CsAlO₄Te (Cmc2₁, orthorhombic), neutral V_{O} defect, O-rich | r²SCAN | formation enthalpy 2.63 eV
Sr₂Pa₃Hf₅N₁₀ (strontium protactinium hafnium nitride) (C2/m, monoclinic), no spin | r²SCAN | V/N 13.5 Å^3/atom
Mn₂ZnC (manganese zinc carbide) (P6₃/mmc, hexagonal), elements: metals | r²SCAN | lowest antisite pair formation energy 1.98 eV
BaZn₂Al₂N₄ (barium zinc aluminum nitride) (P4/m, tetragonal) | r²SCAN | V/N 12.5 Å^3/atom
calcite-type indium orthoborate | r²SCAN | calculated density 5.49 g/cm^3 | energy relative to the most stable decomposition products -90 meV atom⁻¹ | cohesive energy Ec 5.71 eV/atom
Cd₂CO₃F₂ (Pbcn, orthorhombic) | HSE06 | theoretical min. direct gap 4.14 eV
CoRhGa2 (Fm-3m) | r²SCAN | formation energy per atom -0.45 eV/atom
Cs₁₃NaMgGe₁₆ (cesium sodium magnesium germanide) (P2₁/c, monoclinic), (1 0 2) facet | r²SCAN | ionization energy 1.96 eV
SnFe₈Cs₈Si₁₅O₄₈ (P1, triclinic) | r²SCAN+U | K0 40 GPa
Hg11MoTe4S8 (P1) | r²SCAN+rVV10 | calculated density 7.52 g/cm^3 | energy relative to the most stable decomposition products 180 meV atom⁻¹ | cohesive energy Ec 2.15 eV/atom | N(EF) 0.06 per eV per atom
TaNb2O6 (P42/mnm), (100) surface | PBEsol (remark: perhaps lowered by a distortion) | surface energy per unit area 1.14 J m-2
Pt₅Li₁₄B₁₀C₁₀(0001) (R3̄m, rhombohedral) | r²SCAN+D4 | vacuum work function 5.70 eV
Hf5Pb2B8 (P-6m2) | r²SCAN | formation energy per atom -0.83 eV/atom
Ti₃HfSi₄O₁₆ (P4̄m2, tetragonal) | r²SCAN | shear elastic modulus 110 GPa | tensile modulus 286 GPa
ScFe₂Co₄Pt₉ intermetallic (P4/mmm, tetragonal), (1 1 2) facet | r²SCAN | surface energy per unit area 2.07 J m-2
NaC₇Bi₃ (P6/m, hexagonal) | r²SCAN+rVV10 | shear elastic modulus 43 GPa | tensile modulus 107 GPa
Co₂IrPt₂ intermetallic (I4/mmm, tetragonal) | r²SCAN | maximum local moment m_max 2.11 Bohr magnetons | magnetic polarization J 0.00 T | abs((N_↑ − N_↓)/(N_↑ + N_↓)) at EF 0.00 % | ferromagnetic stabilization energy relative to the lowest competing magnetic order -9 meV per magnetic atom
NaB₃CN₂ (Cmcm, orthorhombic), Be_{B} defect | the study of a defect (r²SCAN, against HSE06's band edges, with one trapped carrier's self-interaction removed) | dopant formation energy at mid-gap 1.96 eV
YSc3Hf5Ge8Se24 (Cm) | r²SCAN | total magnetic moment per atom 0.00 μB/atom
Fe₄LaCaBa₂O₁₀ (Pmmm, orthorhombic), Oᵢ defect | r²SCAN+U | binding energy (BE) of one additional O atom 2.58 eV | ΔV on adding one O atom 9.5 Å^3 | ΔM_tot of the cell on adding one O atom 0.00 Bohr magnetons
CaSnF₆ (calcium tin fluoride) (P3̄1c, trigonal) | r²SCAN+rVV10 | DOS effective mass of electrons mde 0.71 mₑ | density of states effective mass of holes mdh 35.21 mₑ | minimum energy separation to the next conduction band for states near the CBM 0.83 eV | electron effective mass in the lightest direction 0.70 mₑ | maximum directional electron effective mass 0.74 mₑ | magnitude of the exchange splitting of the conduction band edge 0.00 eV
CuAg₂PSe₄ (I4̄, tetragonal) | HSE06 | total magnetic moment per atom 0.00 μB/atom
lanthanum trifluoride (Pnma, orthorhombic) | r²SCAN | formation energy per atom -4.50 eV/atom; vs experiment: LaF3 (P-3c1): formation enthalpy = -1700 kJ/mol, or -4.405 eV/atom
W₆AgLa₆Ca₂Ba₆O₃₆ (P1̄, triclinic) | r²SCAN+U+rVV10 | V/N 14.0 Å^3/atom
Rh3Se8 (R-3) | r²SCAN | V/N 19.8 Å^3/atom; vs experiment: volume = 19.54 Å³/atom (diffraction)
KTaTe2 (P63/mmc), (20-21) surface | r²SCAN+rVV10 | surface energy per unit area 0.50 J m-2
Ge₂P₂Se₆ (R3̄, rhombohedral) | HSE06+D3 | theoretical min. direct gap 1.57 eV | calculated density 4.77 g/cm^3; vs experiment: Ge2P2Se6 (amorphous): density = 3.9 g/cm³ (glass)
Ba₂CaCrO₆ (barium calcium chromium oxide) (Fm3̄m, cubic) | r²SCAN+U | total magnetic moment per atom 0.00 μB/atom
Co₄IrPt₄ intermetallic (C2/m, monoclinic) | r²SCAN | total magnetic moment per atom 1.16 μB/atom
NiAuZn intermetallic (P4mm, tetragonal) | vdW-DF-cx | formation energy per atom -0.16 eV/atom
Ta₂Te₃Se (Cm, monoclinic) | r²SCAN+D4 | formation energy per atom -0.53 eV/atom
monoclinic ScOF (P21/c), (11-1) surface | r²SCAN | surface energy per unit area 0.91 J m-2